Within PBE, LaLuY₂O₆ (space group P3m1, #156) is found to have a density of 6.877 g/cm³, a mean distance to the nearest neighbour of 2.305 Å, a lattice constant a of 3.718 Å, a lattice constant c of 11.86 Å, a mean distance from La to its 7 nearest neighbours of 2.486 Å and a mean distance from Lu to its 7 nearest neighbours of 2.359 Å.
Within PBEsol, GaAlNP (space group R3m, #160) is found to have a density of states within about 0.4 eV of the Fermi level of 0.174 states/eV per atom.
Within HSE06, a SnSi₅(010) slab (space group Imm2, #44) (5.9 Å film, hydrogen-capped) is found to have an electron affinity of 2.9 eV.
Within PW91, a sheet of Ge₄P₂BrCl (remark: doubtful) is found to have an electron affinity of 4.2 eV.
a CdZnSe₂(010) slab (space group Pmc2₁, #26) (7.2 Å film) was studied in PBEsol+U (remark: doubtful: it includes the strain energy of another functional's geometry), where its surface energy equals 0.3 J/m².
Within PBEsol, a GaAlP₂(112̄0) slab (space group P3m1, #156) (9.6 Å film) is found to have an electron affinity of 4.1 eV.
AlIn₃S₆ (space group R3, #146) was studied in PBEsol, where its lattice constant a equals 6.436 Å and its lattice constant c equals 17.25 Å.
TaW (space group Cmmm, #65) was studied in PW91 (remark: doubtful: it includes the strain energy of another functional's geometry), where its formation energy equals -0.1 eV per atom.
Within TPSS, neutral Si_Sn (next to 3 Ge and 1 Si) in Sn₂GeSi (space group P3m1, #156) (32-atom cell, from the pure elements) (remark: doubtful: it includes the strain energy of another functional's geometry) is found to have a formation energy of 0.0 eV.
Within PBEsol, InAlSb₂ (space group R3m, #160) is found to have a lattice constant a of 4.483 Å and a lattice constant c of 21.97 Å.
Within LDA, a SnC(001) slab (space group Fm3̄m, #225) (7.1 Å film) (remark: doubtful: it includes the strain energy of another functional's geometry) is found to have a surface energy of 1.0 J/m².
Sb₂Te₃ (space group R3̄m, #166) was studied in optB88-vdW, where its volume equals 34 Å³ per atom. In the lab, Sb2Te3 (R-3m) shows a volume of 31.97 Å³/atom (302 K, diffraction).